ZnTe (space group F-43m), at 2 GPa
functional: DFT (r2SCAN)
remark: without LO-TO splitting
maximum zone-center phonon frequency (no LO-TO splitting): 188 cm^-1
experimental value: ZnTe (zinc blende, F-43m) at ambient pressure: highest zone-centre phonon = 177 cm⁻¹ (single crystal, 300 K, off-resonance Raman)

MgCdSSe (space group P63mc)
functional: SCAN
formation energy from the elements: -1.1 eV/atom